Computed values

Within DFT (PBE), Cs2Ca2Br5Cl (space group I4/mmm) is found to have a direction-averaged optical dielectric constant of 2.933, a n∞ (orientational average) of 1.713 and an extraordinary minus ordinary refractive index of -0.011. Rb2TeSe4 (space group C2/m) was studied in DFT (PBEsol) (remark: doubtful), where its static dielectric constant ε0 equals 16. Within DFT (PBE), the (110) surface plane of Sb4Se3Te3 (space group P-1) (10.5 Å film) (remark: doubtful: it includes the strain energy of another functional's geometry) is found to have a surface energy σ of 0.2 J/m^2. Within DFT (PBE), YSc2Al3N6 (space group Cm) is found to have a direction-averaged optical dielectric constant of 7.925 and a n∞ (orientational average) of 2.815. The (100) surface plane of TiPtSi2 (space group Pmn21) (8.0 Å film) was studied in DFT (PBE) (remark: doubtful: it includes the strain energy of another functional's geometry), where its surface energy σ equals 1.0 J/m^2. Within r2SCAN meta-GGA, Ge_P (site 3 of 7) in Ga4Al4P7As (space group P3m1) (14.3% Ge) is found to have a calculated energy gap between occupied and unoccupied states of 0.000 eV. Within rev-vdW-DF2, the (11-20) surface plane of TaNbN (space group P3m1) (4.6 Å film) is found to have a WF of 3.8 eV. Within PET-OMat-S (machine-learned potential), LiFeSSe (space group P3m1) is found to have a single-crystal elastic constant C44 of 5.78 GPa, a Poisson's ratio (Voigt–Reuss–Hill average) of 0.406, a longitudinal wave velocity of the polycrystalline aggregate of 3.228 km/s, an aggregate shear-wave velocity VS of 1.287 km/s and a θD from elastic constants of 157.4 K. SrCuSb (space group P63/mmc) was studied in r2SCAN meta-GGA (remark: doubtful), where its average DOS within approximately ±0.4 eV of the Fermi level equals 0.088 states/eV per atom. Within r2SCAN meta-GGA, the (11-20) surface plane of MgZnO2 (space group R3m) (4.9 Å film) is found to have a VBM depth below vacuum of 5.7 eV. Within DFT-LDA, cubic BP is found to have a mean atomic volume of 11 Å3/atom. Experiment gives it a volume of 11.77 Å³/atom (diffraction). Within DFT-LDA, a two-dimensional crystal of ZrSSe (space group P-3m1) (4 layers) is found to have an electron affinity χ of 5.5 eV. The (100) surface plane of Ge2Si (space group C2/m) (5.9 Å film, hydrogen-capped) was studied in r2SCAN meta-GGA, where its electron affinity χ equals 2.9 eV. Si_Ge^{×} in GeSi2 (space group P-3m1) (under +1% of biaxial strain in the (0001) plane ({111} on the underlying cubic axes), 24-atom cell, Si-rich) was studied in DFT (PBEsol), where its defect formation enthalpy ΔHf equals 0.1 eV. A15 Nb3Os was studied in DFT (PBE), where its unit-cell parameter a equals 5.157 angstrom. In the lab, it shows a = 5.121 Å (A15). The (010) surface plane of GeSiC (space group C2/m) (5.1 Å film) was studied in DFT (PBE), where its surface energy σ equals 1.1 J/m^2. The (10-10) surface plane of SnGe (space group P63mc) (3.7 Å film, hydrogen-capped) was studied in DFT (PBEsol), where its VBM depth below vacuum equals 4.8 eV. CdSnSi2O7 (space group C2) was studied in MACE-MPA-0 (machine-learned potential), where its ΔEf equals -2.3 eV/atom. Within MACE-MPA-0 (machine-learned potential), the (100) surface plane of PbSbO2Br (space group I4mm) (3.9 Å film) is found to have a surface energy σ of 0.3 J/m^2. Within DFT-LDA, a neutral Sn vacancy in SnGeO4 (space group Cmmm) (24-atom cell, from the pure elements) (remark: doubtful) is found to have a defect formation enthalpy ΔHf of 11.8 eV. The (11-20) surface of SnGeSe2 (space group R3m) (8.2 Å film) was studied in r2SCAN meta-GGA, where its calculated direct gap Eg,dir equals 1.134 eV. Within DFT (PBE), TlBiTe2 (space group R-3m) (remark: doubtful: it includes the strain energy of another functional's geometry) is found to have a ΔEf of -0.3 eV/atom. TaNbC (space group Cm) was studied in PW91 (remark: doubtful: it includes the strain energy of another functional's geometry), where its ΔEf equals -0.6 eV/atom. A two-dimensional crystal of 2H-SnS2 (space group P-3m1) (5 layers) was studied in r2SCAN meta-GGA, where its VBM depth below vacuum equals 6.9 eV. In experiments on SnS2 (P-3m1), the ionisation energy is 6.44 eV (single crystal, 300 K, slight surface contamination, possible band bending, XPS). A two-dimensional crystal of BSb was studied in RPBE, where its calculated largest Eg near the Fermi energy equals 0.379 eV and its calculated energy gap between occupied and unoccupied states equals 0.379 eV. The (100) surface plane of CoNi2Si6 (space group I4/mmm) (7.6 Å film) was studied in DFT (PBEsol), where its average nearest-neighbor distance ⟨dNN⟩ equals 2.301 angstrom, its slab thickness d between the centres of the outermost atoms equals 5.789 angstrom and its minimum nearest-neighbour distance equals 2.256 angstrom. The (010) surface plane of Ge2SiN4 (space group P21/m) (4.6 Å film) was studied in MACE-MPA-0 (machine-learned potential), where its surface energy σ equals 2.0 J/m^2. Within DFT (PBEsol), C_N (site 3 of 6) in Y4InAlN6 (space group P3m1) (5.56% C) is found to have a unit-cell parameter a of 3.364 angstrom, a cell length c of 16.01 angstrom, an average distance from the impurity site to the 6 nearest atoms of 2.360 angstrom and a lattice volume change on a per-atom basis of 0.605 %. V_Si^{×} (next to 4 Ge) in Si2CGe (space group P3m1) (32-atom cell) was studied in DFT (PBEsol), where its average nearest-neighbor outward relaxation at the defect site equals -0.418 angstrom and its displacement d_max of the most displaced host atom equals 0.468 angstrom. α-quartz SiO2 (space group P3221) was studied in MS2 (remark: doubtful), where its hole effective mass mh* harmonically averaged over directions equals 3.297 m_0. Zr2BC2 (space group Fmmm) was studied in LAK, where its average DOS within approximately ±0.4 eV of the Fermi level equals 0.307 states/eV per atom. Within DFT (PBE), clinoenstatite-type MgGeO3 is found to have a ΔEf of -2.1 eV/atom. In the lab, MgGeO3 (phase not stated) shows a formation enthalpy of -1208.3 kJ/mol (298 K).